Calculated properties

HSE06 predicts that O1 Zr2 (P3̄m1) has a calculated band gap of 0.00 eV.
TM gives Zr6CB5 (P4/mmm) (on the lattice of Zr6CN5) a calculated band gap of 0.00 eV.
DD-r2SCANH gives Be6 O1 S5 (P31m) (+0.8% biaxial strain in the (0001) plane) a calculated band gap of 5.23 eV.
HISS predicts that YGa2Ge2 (I4/mmm) has a calculated band gap of 0.00 eV.
r2SCAN0 predicts that Sr2Y2NaAgSe6 (Amm2) has a calculated band gap of 3.30 eV.
HSE06 predicts that YVO4 (I41/amd) has a calculated band gap of 4.45 eV. As measured, it has a band gap of 3.7 eV (host lattice of activated phosphor).
HSE06+D3 predicts that Bi2 O1 S2 (P4/nmm) (+1.5% biaxial strain in the (110) plane) has a calculated band gap of 1.25 eV. Experimentally, unstrained Bi2 O1 S2 (tetragonal layered, CeOBiS2 type, P4/nmm) has a band gap of 0.99 eV (powder, diffuse reflectance).
r2SCAN+rVV10 predicts that Al2CO (I-42d) has a calculated band gap of 2.27 eV.
HSE12+SOC gives Mg3AuZn2 (P4/mmm) a calculated band gap of 0.00 eV.
HSE06 gives NbPtAg4 (F-43m) a calculated band gap of 0.00 eV.
M11 predicts that Hg1 Pb1 Se2 (P4̄m2) (+1% biaxial strain in the (110) plane) has a calculated band gap of 4.59 eV.
LDA gives Ba2 Cs1 O5 Ta1 (Immm) (on the lattice of RbBa2TaO5) a calculated band gap of 3.01 eV.
DSH gives ordered In₀.₅Al₀.₅N (R3̄m) (+0.8% biaxial strain in the (11-20) plane) a calculated band gap of 2.99 eV. Measurements on In0.5Al0.5N (alloy, wurtzite, P63mc) find an optical gap of 2.56 eV (film, sputtered on sapphire, degenerate n-type 10^20-10^21 cm-3, Burstein-Moss shifted).
HSE06 predicts that Rh2AgGe (P4/mmm) has a calculated band gap of 0.00 eV.
PBE0-1/3 predicts that InAl2NP2 (Imm2) (+3% biaxial strain in the (001) plane) has a calculated band gap of 2.95 eV.
HSE06 predicts that tetragonal perovskite SrNbO₃ (I4/mcm) has a calculated band gap of 0.00 eV.